We ran r²SCAN on InAl2SbAs2 [Imm2] and found that its atomic volume is 26.7 Å³ per atom.
When Ti13Co8Al9 [R3m] is calculated with GGA-PBE, the atomic volume is 14.3 Å³ per atom.
We ran GGA-PBEsol on LiMgN [P42/mmc] and found that its atomic volume is 10.3 Å³ per atom.
When Sb4S3Te3 [Immm] is calculated with PET-OMat-S (machine-learned potential), the atomic volume is 28.5 Å³ per atom.
When VCo2NiSi2 [Pmc21] (+1.6% biaxial strain in the (001) plane) is calculated with GGA-PBE, the atomic volume is 12.0 Å³ per atom.
As measured, PdGe (Pnma) has a volume of 15.75 Å³/atom (diffraction). We ran GGA-PBEsol on MnP-type PdGe and found that its atomic volume is 15.8 Å³ per atom.
In the lab, unstrained SiO2 (P3121) shows a volume of 12.58 Å³/atom (diffraction). We ran non-SCC DFTB (tight binding) on SiO2 [C2] (+1% biaxial strain in the (001) plane) and found that its atomic volume is 16.4 Å³ per atom.
When Mg3MnNi2 [Fd-3m] is calculated with GGA-PBE, the atomic volume is 15.6 Å³ per atom.
In experiments on unstrained PbBi6Te10 (R-3m), the volume is 33.75 Å³/atom (diffraction). We ran GFN1-xTB (tight binding) on PbBi6Te10 [R-3m] (-1.5% biaxial strain in the (0001) plane) and found that its atomic volume is 30.2 Å³ per atom.
We ran rigid-ion Morse (force field) on MgZnO2 [Imma] and found that its atomic volume is 9.3 Å³ per atom.
Experimentally, unstrained Al2O3 (C2/m) has a volume of 9.37 Å³/atom (diffraction). We ran GGA-PBEsol on theta-Al2O3 (-0.5% uniaxial strain along [010]) and found that its atomic volume is 9.4 Å³ per atom.
When WMoN2 [P63/mmc] is calculated with r²SCAN, the atomic volume is 10.0 Å³ per atom.
Experiment gives unstrained NaGa4 (I4/mmm) a volume of 20.17 Å³/atom (diffraction). When NaGa4 [I4/mmm] (-3.6% biaxial strain in the (001) plane) is calculated with r²SCAN, the atomic volume is 18.4 Å³ per atom.
When PbLa2TiO6 [R-3] (at 4.5 GPa) is calculated with PET-MAD-S 1.6+D3(BJ) (machine-learned potential), the atomic volume is 14.1 Å³ per atom.
We ran PET-OMat-S (machine-learned potential) on SrSnS2 [P21/c] and found that its atomic volume is 27.5 Å³ per atom.
Measurements on unstrained NaF (Fm-3m) find a volume of 12.49 Å³/atom (341 K, diffraction). When rock-salt NaF [Fm-3m] (+0.75% biaxial strain in the (111) plane) is calculated with DFT-LDA, the atomic volume is 11.3 Å³ per atom.
When Zr2CN [R-3m] (+0.5% biaxial strain in the (0001) plane) is calculated with PET-MAD-S 1.6 (machine-learned potential), the atomic volume is 12.7 Å³ per atom.
Experiment gives Rb2PdF6 (Fm-3m) a volume of 17.48 Å³/atom (diffraction). We ran SevenNet-0+D3(BJ) (machine-learned potential) on Rb2PdF6 [Fm-3m] and found that its atomic volume is 17.6 Å³ per atom.
We ran r²SCAN+rVV10 on Sr3ZnNb2O9 [P-3m1] and found that its atomic volume is 12.8 Å³ per atom.
We ran GGA-PBEsol on Cu2ScGaO4 [Imm2] and found that its atomic volume is 11.8 Å³ per atom.
When PdNiGe2 [Pmn21] (-1.2% biaxial strain in the (001) plane) is calculated with GGA-PBEsol, the atomic volume is 14.4 Å³ per atom.
When InGaAl2Se6 [P-3m1] (+3% biaxial strain in the (10-10) plane) is calculated with PBE+D3(BJ), the atomic volume is 24.3 Å³ per atom.
When C (Fd-3m) is measured, the volume is 5.67 Å³/atom (diffraction). When body-centered tetragonal C is calculated with GGA-PBE, the atomic volume is 6.0 Å³ per atom.
We ran MEAM (force field) on MnFe4Co3 [Cmm2] (+1.5% biaxial strain in the (001) plane) and found that its atomic volume is 11.7 Å³ per atom.